Calculated properties

With PBEsol, we obtain for tetragonal NbW5Mo2 intermetallic (space group I4/mmm, #139) a bulk modulus of 294 GPa.

Calculations on hexagonal YCu3Al2 intermetallic (space group P6/mmm, #191) with HSE06 yield a density of states within about 0.2 eV of the Fermi energy of 0.338 states/eV per atom.

Calculations on cubic HfPdCuIn intermetallic (space group F-43m, #216) with SevenNet-l3i5 (machine-learned potential) yield a minimum optical phonon frequency ω_min at the Γ point (imaginary modes negative) of 94.79 1/cm.

With HSE06, we obtain for MnPdNi4 (space group F-43m) (remark: doubtful: the run may have ended in a false, metastable or unconverged electronic or spin state; without LO-TO splitting) a highest Γ-point phonon frequency of 375 1/cm.

With DD-r2SCANH, we obtain for monoclinic vanadium pentafluoride (space group Cc, #9) (under an applied pressure of 2 GPa) a calculated min. direct gap of 7.976 eV.

With PBEsol, we obtain for InAl2PBi2 (space group P3m1) a minimum optical phonon frequency ω_min at the Γ point (imaginary modes negative) of 22.45 1/cm.

With r²SCAN, we obtain for rhombohedral Lu2CoNi3 intermetallic (space group R-3m, #166) a density of states within about 0.2 eV of the Fermi energy of 0.678 states/eV per atom, a spin polarization near the Fermi level of -25.92 % and a highest spin magnetic moment among all atomic sites of 1.618 Bohr magnetons.

Calculations on tetragonal RuRh3Al4 intermetallic (space group P4/mmm, #123) with revTPSS yield a density of states within about 0.2 eV of the Fermi energy of 0.215 states/eV per atom.

With PBEsol, we obtain for 9R perovskite barium metasilicate a cell volume per atom of 12 A^3/atom.

With PBEsol, we obtain for hexagonal strontium platinum oxide SrPtO3 (space group P6322, #182) a bulk modulus of 98 GPa.

Calculations on Na2AuH5 (space group I4mm) with TASK yield a CBM effective mass of 0.53 m0.

With vdW-DF, we obtain for cubic calcium cadmium oxide Ca3CdO4 (space group Pm-3m, #221) a bulk modulus of 106 GPa.

With r2SCAN+rVV10, we obtain for rhombohedral Ta2CoAl3 intermetallic (space group R-3m, #166) (under an applied pressure of 10 GPa) a cell volume per atom of 14 A^3/atom.

Calculations on cubic platinum digermanide (space group Fm-3m, #225) (lattice parameters set to PtSn2 values) with MACE-MPA-0 (machine-learned potential) yield a minimum optical phonon frequency ω_min at the Γ point (imaginary modes negative) of 76.64 1/cm.

As measured, Sb2S2Se (alloy, Pnma) has a band gap of 1.42 eV (film, optical transmission). With HSE12, we obtain for Sb2S2Se (space group R-3m) (at 1.5 GPa) a calculated band gap of 0.8 eV.

Calculations on trigonal TaMoSe3Te (space group P3m1, #156) with r²SCAN yield a density of states within about 0.2 eV of the Fermi energy of 0.461 states/eV per atom.

With N12, we obtain for RbHgAlF6 (space group P312) (on the lattice of RbHgGaF6) (remark: without LO-TO splitting) a highest Γ-point phonon frequency of 541 1/cm.

Calculations on orthorhombic La4RuAu intermetallic (space group Cmmm, #65) with LDA yield a density of states within about 0.2 eV of the Fermi energy of 1.154 states/eV per atom.

Calculations on SrSn3Te3Se (space group Amm2) with r²SCAN yield a theoretical density of 5.757 g/cm^3, an average distance from each atom to its closest neighbor of 3.107 angstrom, a unit-cell edge length a of 4.498 angstrom, a lattice parameter b of 12.82 angstrom, a unit cell dimension c of 9.057 angstrom and a mean distance d_avg of the 6 nearest atoms from the Sr site of 3.240 angstrom.

With MACE-MPA-0 (machine-learned potential), we obtain for Mg2Zn3S4Te (space group R3m) a minimum optical phonon frequency ω_min at the Γ point (imaginary modes negative) of 22.04 1/cm.

Calculations on orthorhombic ZrCuAl2 intermetallic (space group Cmcm, #63) with PET-OMat-S (machine-learned potential) (remark: without LO-TO splitting) yield a highest Γ-point phonon frequency of 378 1/cm.

Calculations on tetragonal Rb2NaZrOF5 (space group I4mm, #107) with AM05 (remark: doubtful) yield a hole effective mass mh* harmonically averaged over directions of 4.149 m0.

Calculations on Mg5SSe4 (space group I4/mmm) with PBEsol (remark: without LO-TO splitting) yield a highest Γ-point phonon frequency of 317 1/cm.

With MACE-MPA-0 (machine-learned potential), we obtain for Sc6CoNi3Zn2 (space group I4mm) (+1.6% biaxial strain in the (001) plane) (remark: without LO-TO splitting) a highest Γ-point phonon frequency of 223 1/cm.